1. Sn3Ge2Si in P3m1: PET-OMat-S (machine-learned potential) bulk modulus 47 GPa
2. ordered GeS1.5Se0.5 in P-3m1: r2SCAN+D3(BJ) volume 20.5 Å³/atom
3. ordered GaSe0.5S0.5 in R3m, +1% uniaxial strain along [1-100]: r2SCAN+rVV10 computed band gap 1.51 eV
4. Na3TeF in Pm-3m, at 4 GPa: r2SCAN lowest optical phonon at the zone centre (negative if imaginary) 134.5 cm⁻¹, mean electronic relative permittivity 3.711, long-wavelength refractive index (mean over directions) 1.927, birefringence (extraordinary less ordinary index) 0.000
5. Hg4CdSTe4 in Imm2, on the lattice of MgHg4STe4: PET-MAD-S 1.6 (machine-learned potential) (remark: without LO-TO splitting) highest zone-center phonon frequency 232 cm-1
6. Cu4YLi in F-43m: r2SCAN density 6.523 g/cm³, mean distance to the nearest neighbour 2.630 Å, lattice constant a 7.090 Å, mean distance from the Li site to its 16 nearest neighbours 2.970 Å
7. WO2 in Fm-3m, at 10 GPa: LDA volume 9.2 Å³/atom; vs measured: WO2 (P21/c) at ambient pressure: volume = 11.09 Å³/atom (diffraction)
8. NaMgP in P-6m2: PBEsol computed smallest direct gap 0.882 eV